Computed values

[GFN1-xTB (tight binding)] Pd (Fm-3m): average volume per atom = 15.8 Å3/atom; vs experiment: volume 14.75 Å³/atom (diffraction)
[r²SCAN] wolframite-type scandium tantalate, -2% uniaxial strain along [100]: average volume per atom = 11.6 Å3/atom
[r2SCAN+D3(BJ)-ATM] MgZnSb2O7 (C2, no. 5): average volume per atom = 13.6 Å3/atom
[r²SCAN] copper(I) tetrabromoaluminate (I-4, no. 82): average volume per atom = 29.6 Å3/atom; vs experiment: CuAlBr4 (P-42c): volume 29.04 Å³/atom (293 K, diffraction)
[PET-OMAD-S (machine-learned potential)] silver aluminum disulfide (C2, no. 5): average volume per atom = 21.2 Å3/atom; vs experiment: AgAlS2 (P3m1): volume 18.14 Å³/atom (diffraction)
[SCAN+rVV10] LaHfN2 (R-3m): average volume per atom = 14.0 Å3/atom
[r²SCAN] strontium zinc oxide (Pnma, no. 62): average volume per atom = 13.7 Å3/atom; vs experiment: volume 13.90 Å³/atom (diffraction)
[PET-OMat-S (machine-learned potential)] L12 NbRh3, -3% biaxial strain in the (110) plane: average volume per atom = 14.2 Å3/atom; vs experiment: unstrained NbRh3 (Pm-3m): volume 14.43 Å³/atom (diffraction)
[GGA-PBEsol] BaPdSi2Ge (Fmm2, no. 42): average volume per atom = 20.0 Å3/atom
[GGA-PBEsol] Li4Al4Si3Ge (P-43m, no. 215): average volume per atom = 17.2 Å3/atom
[HISS] Sn3Ge2 (R3m, no. 160): average volume per atom = 29.4 Å3/atom
[HSE] InGaPSb (Pm, no. 6): average volume per atom = 27.1 Å3/atom
[HSE] Ta2VC (P63/mmc): average volume per atom = 14.0 Å3/atom
[GGA-PBEsol] BaMg2Zn (R3m, no. 160): average volume per atom = 29.8 Å3/atom
[r²SCAN] TaNb7Mo4 (I4/mmm, no. 139): average volume per atom = 17.1 Å3/atom
[r²SCAN] Cs2Pb2STe2 (C2/m, no. 12): average volume per atom = 44.6 Å3/atom